Computed values

Q: What does derived from a Pourbaix diagram (r2SCAN+U, with tabulated energies of ions and oxides) give for nickel orthotellurate [R3]?
A: The highest energy above the Pourbaix hull per Ni atom at pH 14 for potentials from 0.6 to 1.5 V is 0.31 eV.

Task: estimate the derived from a Pourbaix diagram (r2SCAN+U, with tabulated energies of ions and oxides) result for ilmenite-type MnNiO$_3$.
Answer: highest energy above the Pourbaix hull per Ni atom at pH 14 for potentials from 0.6 to 1.5 V 0.70 eV